Simulation summary

Task: estimate the HSE06@PBE result for ordered CdS₀.₇₅Se₀.₂₅ [P3m1].
Answer: theoretical VBM–CBM gap 1.55 eV

Task: estimate the DFT-LDA result for Zn₂CuO₃ [P3m1] (remark: doubtful: it includes the strain energy of another functional's geometry).
Answer: formation enthalpy -1.38 eV atom⁻¹

Q: What does PET-OMat-S (machine-learned potential) give for V₃As₂Se₃ [P6̄2m] (+1.5% shear, axes [0001] and [11̄00]) (remark: not the ground state)?
A: The E_strained − E_unstrained is 0.183 meV/atom and the shearing stress is 0.192 GPa.

Q: What does PET-OMat-S (machine-learned potential) give for NiCo₃Mn [R3m] (external pressure of 2 GPa)?
A: The atomic volume is 10.7 Å³/atom.

Task: estimate the DFT-LDA result for SiC [Pmma].
Answer: atomic volume 10.4 Å³/atom
Measurements on SiC (R3m) find a volume of 10.33 Å³/atom (diffraction).

Task: estimate the rigid-ion Morse (force field) result for Mg2ZnO3 [P3m1] (-2.4% biaxial strain in the (0001) plane).
Answer: atomic volume 11.7 Å³/atom

Task: estimate the GGA-PBEsol result for VMo3N2 [C2/m].
Answer: theoretical VBM–CBM gap 0.00 eV

Q: What does SevenNet-l3i5 (machine-learned potential) give for Ni₂PdFe₂Mn [Cm]?
A: The formation enthalpy is -0.04 eV atom⁻¹.

Q: What does GGA-PBEsol give for high quartz (silica) (external pressure of 4 GPa)?
A: The frequency of the lowest Γ-point optical mode (negative values denote imaginary frequencies) is -109.3 cm^-1 and the direction-averaged optical dielectric constant is 2.389.
Experiment gives SiO2 (phase not stated) at ambient pressure an electronic permittivity of 2.3 (from n squared).

Task: estimate the r²SCAN result for Pb₇Ge₃Sn₄ [R3m] (external pressure of 1.5 GPa).
Answer: atomic volume 34.4 Å³/atom

Task: estimate the SevenNet-l3i5 (machine-learned potential) result for La2SnO4 [I4/mmm].
Answer: atomic volume 17.8 Å³/atom

Q: What does r²SCAN give for In5Sb2As3 [C2]?
A: The avg. NN distance at the Sb site (4 neighbors) is 2.820 angstrom.

Task: estimate the GGA-PBEsol result for lithium iron arsenide [P4/nmm] (+1.5% [001] uniaxial strain).
Answer: average Poisson strain -0.275 %

Q: What does GGA-PBE give for Co₃Fe₃S₈ [R3̄m] (+3% (0001) biaxial strain) (remark: doubtful)?
A: The DOS near E_F (about ±0.4 eV) is 0.923 states/eV per atom, the spin polarization P close to the Fermi level is -27.76 %, the maximum local spin moment is 1.623 μB, the E_strained − E_unstrained is 13.53 meV/atom and the average in-plane stress (tensile positive) is 4.791 GPa.

Task: estimate the EAM (force field) result for Al₄Ni₁₅Ti [P4/mmm] (-0.75% (110) biaxial strain).
Answer: E_strained − E_unstrained 0.936 meV/atom and average in-plane stress (tensile positive) -1.675 GPa

Q: What does r²SCAN+rVV10 give for GeBi3SbTe7 [P3m1] (+1.2% biaxial strain in the (0001) plane)?
A: The lattice strain perpendicular to the (0001) planes is -1.363 %.

Q: What does DFT-LDA give for SnCr₃P [P4̄2₁m] (remark: doubtful)?
A: The DOS near E_F (about ±0.2 eV) is 0.647 states/eV per atom, the spin polarization P close to the Fermi level is 35.27 % and the maximum local spin moment is 1.897 μB.

Q: What does PBE+D3(BJ) give for Mo₃TaS₆Se₂ [Pm] (+1% (001) biaxial strain)?
A: The a is 5.636 angstrom, the b-axis lattice constant is 3.254 angstrom, the c-axis length is 12.12 angstrom, the ρ is 6.121 g/cc, the average nearest-neighbour interatomic distance is 2.439 angstrom and the smallest first-neighbour distance of tantalum is 2.439 angstrom.

Task: estimate the GGA-PBEsol result for CrMoN2 [P-3m1].
Answer: formation enthalpy -0.66 eV atom⁻¹

Task: estimate the PBE0@PBE result for aluminum tantalate [I4̄m2] (-1% (001) biaxial strain).
Answer: theoretical VBM–CBM gap 4.80 eV

Q: What does GGA-PBE give for ordered Ta₀.₅Nb₁.₅VN₃ [P3m1] (+1.5% (0001) biaxial strain)?
A: The atomic volume is 10.5 Å³/atom.

Task: estimate the DFT-LDA result for AgMg2GaSe4 [Pmn21] (+1.2% biaxial strain in the (010) plane).
Answer: atomic volume 25.4 Å³/atom

Task: estimate the GGA-PBEsol result for CoPtFeMn [Pmmm].
Answer: net magnetic moment μ 0.00 μB/atom

Q: What does rev-vdW-DF2 give for Pb₄C₃Ge [P3m1]?
A: The DOS near E_F (about ±0.2 eV) is 0.301 states/eV per atom.

Task: estimate the MACE-MPA-0 (machine-learned potential) result for IrPdRu₂Si₂ [P6̄m2].
Answer: atomic volume 13.6 Å³/atom

Q: What does HSE give for ordered Hg₀.₅Cd₀.₅Se [P3m1]?
A: The theoretical VBM–CBM gap is 0.64 eV.

Task: estimate the GGA-PBEsol result for Ta4C3Si [P63/mmc].
Answer: elastic stiffness constant C33 416.0 GPa, elastic stiffness constant C44 235.5 GPa, Poisson's ratio (Voigt–Reuss–Hill average) 0.262, longitudinal sound velocity v_l (polycrystalline) 6.078 km s⁻¹, polycrystalline shear wave velocity 3.451 km s⁻¹ and θ_D^el 495.9 K

Q: What does DFT-LDA give for HfZrCN [R3m]?
A: The DOS near E_F (about ±0.2 eV) is 0.232 states/eV per atom and the average electron speed at the Fermi level is 8.697 10⁵ m/s.

Q: What does PBE+D3(BJ) give for NbSeTe [P3̄m1]?
A: The ρ is 7.089 g/cc, the average nearest-neighbour interatomic distance is 2.657 angstrom, the a is 3.532 angstrom, the c-axis length is 12.99 angstrom and the avg. NN distance at the Nb site (6 neighbors) is 2.693 angstrom.

Task: estimate the r²SCAN result for ordered MgBr₀.₅Cl₁.₅ [P1̄] (remark: doubtful: it includes the strain energy of another functional's geometry).
Answer: total-energy difference E − E(ordered Cm) -1.602 meV/atom

Task: estimate the GGA-PBEsol result for Co9PtNi2 [P4/mmm].
Answer: atomic volume 10.8 Å³/atom

Task: estimate the GGA-PBE result for t-hafnia.
Answer: formation enthalpy -3.43 eV atom⁻¹
When HfO2 (phase not stated) is measured, the formation enthalpy is -271.5 kcal/mol (298 K).